r2SCAN meta-GGA gives orthorhombic Cs$_{4}$Au$_{2}$SbP (Amm2) a volume of 38.9 Å³/atom.
r2SCAN meta-GGA gives tetragonal Ti$_{2}$SnO$_{6}$ (P4$_{2}$/mnm) a volume of 11.0 Å³/atom.
r²SCAN+rVV10 predicts that orthorhombic CsLiZnS$_{2}$ (P222) has a volume of 22.9 Å³/atom.
r2SCAN meta-GGA gives triclinic Ag$_{2}$VO$_{4}$ (P-1) a volume of 13.8 Å³/atom.
r²SCAN+D4 gives monoclinic P$_{4}$S$_{3}$I$_{2}$ (Cm) a volume of 30.2 Å³/atom. As measured, P4S3I2 (P-1) has a volume of 29.18 Å³/atom (diffraction).
DFT (PBE) gives cubic NiMnF$_{6}$ (Fm-3m) a volume of 13.8 Å³/atom.
r2SCAN meta-GGA gives orthorhombic ErS$_{2}$ (Pnma) a volume of 20.5 Å³/atom.
r²SCAN+U+rVV10 predicts that tetragonal VF$_{4}$ (I4$_{1}$md) has a volume of 12.0 Å³/atom. In experiments on VF4 (P21/c), the volume is 12.83 Å³/atom (diffraction).